Computed values

As measured, Ta2O5 (phase not stated) has an electron affinity of 3.2 eV. When Ta2O5(010) in Pmmn (19.7 Å thick film) is calculated with DFT-PBE, the electron affinity is 4.53 eV.
When ordered NiGe0.5Si0.5(100) in P21 (4.6 Å thick film) is calculated with DFT-PBE, the computed VBM–CBM gap is 0.00 eV.
When neutral antisite Se on the S sublattice in MoSSe in P-6m2 (supercell size: 24 atoms, reference: pure elements) is calculated with revPBE (remark: doubtful: it includes the strain energy of another functional's geometry), the E_f is 0.36 eV.
We ran DFT-PBEsol on SiCO4 in C2221 and found that its E_f is -1.90 eV/atom.
We ran DFT-PBEsol on AlSc2N3(10-10) in P-3m1 (10.8 Å thick film) and found that its electron affinity is 3.05 eV.
When a two-dimensional (2D) nanosheet of TaS2 in R-3m (thickness of 2 layers) is calculated with r²SCAN+rVV10, the average DOS within approximately ±0.2 eV of the Fermi level is 0.511 states/eV per atom.
We ran DFT-PBE on a B dopant on a C site (site 3 of 4) in Si2CGe in P3m1 (on 1 of 12 sublattice sites) and found that its average DOS within approximately ±0.4 eV of the Fermi level is 0.158 states/eV per atom.
When the (10-10) surface of NiAs-type SnCu in P63/mmc (10.7 Å film) is calculated with MACE-MPA-0 (machine-learned potential), the specific surface energy is 0.64 J/m^2.
When a thin film exposing the (111) face of NiAs2 (approx. thickness 10 Å, Sb instead of the outermost As) is calculated with DFT (LDA), the computed VBM–CBM gap is 0.00 eV.
When CaSiGe(11-20) in R3m (5.8 Å thick film) is calculated with DFT-r2SCAN, the specific surface energy is 0.97 J/m^2.
As measured, Fe2MoB4 (Immm) has a volume of 8.47 Å³/atom (diffraction). We ran DFT-PBE on Fe2MoB4 in Immm and found that its cell volume per atom is 8.3 Å3/atom.
We ran DFT (LDA) on an As dopant on a Se site (next to 2 Cd and 2 Hg) in HgCd3S2Se2 in Pmm2 (on 1 of 8 sublattice sites) (remark: doubtful: it includes the strain energy of another functional's geometry) and found that its energy of substitution is 1.52 eV.
We ran DFT (LDA) on Ga substituting for Al (site 1 of 3) in HfAl3 in C2/m (1 in 24) (remark: doubtful: it includes the strain energy of another functional's geometry) and found that its energy of substitution is -0.11 eV.
We ran optB88-vdW on a neutral Se vacancy defect (6-fold site) in laitakarite (Bi4Se3) in R-3m (28-atom supercell at +0.8% equibiaxial strain parallel to (0001), Bi-rich growth conditions) (remark: doubtful: it includes the strain energy of another functional's geometry) and found that its E_f is 1.32 eV.
When the (110) surface of Mo (Im-3m) is measured, the work function is 4.95 eV ((110) face). When Mo(110) in Im-3m (11.1 Å thick film) is calculated with r²SCAN+D3(BJ)-ATM, the vacuum work function is 4.52 eV.
When GeSc2Se2Te2 in Imm2 is calculated with DFT-PBEsol, the computed VBM–CBM gap is 0.23 eV.